First-principles data

We ran HSE06@PBE on scheelite-type HfGeO$_4$ (sheared by +2.25% between the [100] and [001] axes) and found that its calculated minimum direct energy gap is 6.350 eV. When Lu$_2$CdS$_4$ thiospinel (-1.6% biaxial strain parallel to (001)) is calculated with HSE06@PBE, the calculated minimum direct energy gap is 2.131 eV. Measurements on unstrained Lu2CdS4 (Fd-3m) find a band gap of 2.5 eV (powder, 300 K, optical). When CdMgSSe (space group P3m1) (+1.5% biaxial strain in the (0001) plane) is calculated with GW (G₀W₀@PBE), the calculated minimum direct energy gap is 2.627 eV. We ran LDA on GeSi$_{11}$ (space group R3) and found that its calculated minimum direct energy gap is 0.871 eV.